GGA-PBE run on rutile-type silicon(IV) oxide, neutral vacancy on the Si sublattice, 24-atom host supercell (remark: doubtful: the moment doesn't fit the electron count, so bands are partly filled on this k-mesh) finished: total spin magnetic moment of the cell = 3.122 Bohr magnetons, highest spin magnetic moment among all atomic sites = 0.449 Bohr magnetons
GGA-PBE run on Be₂GaTi₃ (P3̄m1) (remark: doubtful: it includes the strain energy of another functional's geometry) finished: heat of formation = -0.19 eV atom⁻¹
r2SCAN+D3(BJ) run on Hf2SSe2Te (P3m1), Sb substituting for Te, 1 in 4 finished: a = 3.735 Å, lattice parameter c = 12.65 Å, mean dopant-site bond length (CN = 3) = 2.927 Å, relative change in mean atomic volume = -0.704 %
r²SCAN run on Al₁₂Mo(001) (Im3̄), 11.3 Å thick film (remark: doubtful: it includes the strain energy of another functional's geometry) finished: surface formation energy = 1.27 J m⁻²
GGA-PBEsol run on CN₂Nb₄ (I4̄m2), neutral N interstitial, 35-atom host supercell finished: maximum host-atom displacement = 0.040 Å
PET-OMat-S+D3(BJ) (machine-learned potential) run on K8Ag2Au2BiSb3 (Cm) finished: atomic volume = 32.9 A^3/atom
GGA-PBE run on As₂Ga₄PSb (Cm) finished: a = 13.61 Å, b-axis lattice constant = 4.106 Å, lattice parameter c = 7.114 Å, crystallographic density Dx = 4.934 g/cm^3, mean nearest-neighbor separation = 2.459 Å, conventional unit-cell parameter β = 100.0 deg
vdW-DF2 run on LiPS₃(110) (C2/m), 16.9 Å thick film (remark: doubtful: it includes the strain energy of another functional's geometry) finished: surface formation energy = 0.25 J m⁻²
GGA-PBEsol run on In₂MgN₄Ti (P6̄m2) finished: compression modulus = 152 GPa
HSE06@PBE run on zincite (zinc monoxide), Mg replacing Zn, site fraction 1/18 finished: computed largest gap near EF = 2.702 eV, computed highest occupied to lowest unoccupied eigenvalue gap = 2.702 eV; vs measured: undoped ZnO (P63mc): band gap = 3.24 eV (powder, diffuse reflectance)
rVV10 run on SnS (stannous sulfide) (Pnma), (010) facet, 8.1 Å thick film finished: valence band maximum below the vacuum level = 5.25 eV; vs measured: SnS (Pnma): ionisation energy = 4.71 eV (single crystal, 300 K, XPS)
r²SCAN run on hexagonal Laves phase Cr₂Hf, neutral vacancy on the Cr sublattice (site 1 of 2), 36-atom host supercell finished: DOS within ~0.4 eV of EF = 0.905 states/eV per atom
GGA-PBEsol run on CaMgSi (calcium magnesium silicide) (Pnma), (001) facet, 16.5 Å thick film finished: valence band maximum below the vacuum level = 2.61 eV
SevenNet-l3i5 (machine-learned potential) run on AlGa₂In₂Sb₅ (P1) finished: atomic volume = 32.4 A^3/atom
PET-MAD-S 1.6+D3(BJ) (machine-learned potential) run on β-trisilicon tetranitride(0001) (P6₃/m), 5.8 Å thick film finished: surface formation energy = 3.12 J m⁻²; vs measured: Si3N4 (phase not stated): mean surface energy = 1.8 J/m² (clean powder)
r2SCANh run on Mo₃S₈W (Pmm2), neutral vacancy on the Mo sublattice (site 1 of 3), 24-atom host supercell (remark: doubtful: the moment doesn't fit the electron count, so bands are partly filled on this k-mesh) finished: computed highest occupied to lowest unoccupied eigenvalue gap = 0.000 eV, total spin magnetic moment of the cell = 1.5 Bohr magnetons, highest spin magnetic moment among all atomic sites = 0.152 Bohr magnetons
GGA-PBE run on Bi₃S₃SbTe₃(010) (Cm), 6.3 Å thick film finished: electron affinity (EA) = 3.89 eV
GGA-PBE run on IrPdSi₂(100) (Pmn2₁), 7.0 Å thick film finished: surface formation energy = 1.85 J m⁻²
GGA-PBEsol run on GeHf₂SiV₂ (P4mm) finished: DOS within ~0.4 eV of EF = 0.463 states/eV per atom
GGA-PBEsol run on PtBi₂ (platinum dibismuthide) (I4/mmm), (100) facet, 5.1 Å thick film finished: DOS within ~0.2 eV of EF = 0.512 states/eV per atom
r²SCAN run on AlAs₂Ga₂Sb (Cm) finished: computed Eg = 0.76 eV
GGA-PBE run on MgZn (C2/m), (001) surface, 13.8 Å film finished: DOS within ~0.2 eV of EF = 0.359 states/eV per atom
PET-OMAD-S (machine-learned potential) run on NbO₄W (P6̄m2), Sb replacing W, +1.5% (0001) epitaxial strain, dopant fraction 1/4 (remark: doubtful: it includes the strain energy of another functional's geometry) finished: substitution energy = 5.13 eV
PBE+D3(BJ) run on Zr3S4Se2 (C2/m), sheet, 1 layer (remark: doubtful) finished: me* = 0.44 m₀
r²SCAN run on Mg₂Sc (P6₃/mmc), Al replacing Mg, x_Al = 6.25% finished: a = 3.234 Å, lattice parameter c = 15.45 Å, mean dopant-site bond length (CN = 12) = 3.166 Å, relative change in mean atomic volume = -1.516 %
r²SCAN run on Cd12S9TeSe2 (P31m) finished: crystallographic density Dx = 4.974 g/cm^3, mean nearest-neighbor separation = 2.568 Å, a = 7.328 Å, lattice parameter c = 13.81 Å, mean nearest-neighbour (NN) distance of selenium for a coordination number of 4 = 2.631 Å, mean nearest-neighbour (NN) distance of tellurium for a coordination number of 4 = 2.777 Å
MACE-MPA-0 (machine-learned potential) run on AsB₄PSb₂ (P4̄2m) finished: atomic volume = 15.5 A^3/atom
GGA-PBEsol run on HfOS (hafnium oxysulfide) (P2₁3), (001) facet, 11.3 Å thick film finished: valence band maximum below the vacuum level = 5.06 eV
GGA-PBEsol run on rock-salt SrS (Fm-3m), (110) surface, 12.7 Å film finished: electron affinity (EA) = 2.13 eV
LDA run on SnCrTe3, sheet finished: highest spin magnetic moment among all atomic sites = 2.720 Bohr magnetons
PBE+D3 run on β-SrSi2 (I41/amd), (110) surface, 6.2 Å film finished: DOS within ~0.2 eV of EF = 0.345 states/eV per atom
SevenNet-0 (machine-learned potential) run on Mg2TiGeO6 (R3) finished: heat of formation = -2.56 eV atom⁻¹